Simulation summary

CsVOF₃ (space group Pbam, #55); PBE+U; cell parameter a 9.170 angstrom; b lattice parameter 12.25 angstrom; lattice constant c 3.992 angstrom [expt.: a = 9.004, b = 11.703, c = 3.909 Å (150 K, diffraction, on the paper's own axes)]